DFT results

tetragonal Ta₅S₂ (I4/mmm, No. 139), spin-restricted | r²SCAN+rVV10 | E_form -0.61 eV/atom
trigonal LaVO₄ (lanthanum vanadate) (P3₁21, No. 152) | DFT-r2SCAN | E_form -3.22 eV/atom
BaAu3 (P63/mmc) | DFT-PBE | E_form -0.48 eV/atom
orthorhombic Lu₆Ni₂Sn (Immm, No. 71) | DFT-PBE | E_form -0.42 eV/atom
tetragonal Ti₆Al₂CO (P4/mbm, No. 127) | DFT-r2SCAN | E_form -0.99 eV/atom
rhombohedral BaHfSb₂ (R3̄m, No. 166) | DFT-HSE06 | E_form -0.90 eV/atom
tetragonal PrPd₄Zn₂ (I4/mmm, No. 139) | DFT-r2SCAN | E_form -0.64 eV/atom
orthorhombic ordered Zr₀.₅Ti₀.₅O₂ (Pnc2, No. 30) | DFT-r2SCAN | E_form -3.50 eV/atom [lab value: ZrTiO4 (alloy, Pbcn): formation enthalpy = -2024 kJ/mol (298.15 K, oxide-melt solution calorimetry)]